Calculated properties

LDA predicts that tetragonal NaN3 (space group I4/mcm) (remark: without LO-TO splitting) has a highest zone-center phonon frequency of 2129 cm⁻¹. HSE06 predicts that cubic BAs (space group F-43m) (-0.8% uniaxial strain along [110]) has a volume of 13 Å³ per atom. Experimentally, unstrained BAs (F-43m) has a volume of 13.63 Å³/atom (diffraction). PBEsol predicts that rhombohedral Ga5N2PAs2 (space group R3m) has a volume of 17 Å³ per atom. PBEsol predicts that hexagonal TiNi2Si (space group P63/mmc) has a lowest optical phonon at the zone centre (negative if imaginary) of 123.0 cm⁻¹, a resistivity from phonons at 300 K (in the basal plane) of 28.27 μΩ cm, a resistivity from phonons at 300 K (along c) of 72.83 μΩ cm, an electron-phonon coupling constant λ of 0.351 and an electrons' mean free path at 300 K of 6.416 nm. RPA@r2SCAN predicts that Mg2ScNi3 (space group P4/mmm) has a formation energy of -0.2 eV per atom. PBEsol gives BaNiZnF6 (space group P312) a shear modulus (Hill average) of 22.19 GPa, a Young's modulus (Hill average) of 60.10 GPa, an elastic constant C11 of 101.4 GPa, an elastic constant C12 of 59.51 GPa, an elastic constant C13 of 53.46 GPa and an elastic constant C33 of 85.81 GPa. PBEsol predicts that Na2CdSiSe2Te2 (space group C2) has a mean distance from the Na site to its 4 nearest neighbours of 3.101 Å. r2SCAN gives rhombohedral TlSbTe2 (space group R3m) a lowest optical phonon at the zone centre (negative if imaginary) of 39.47 cm⁻¹.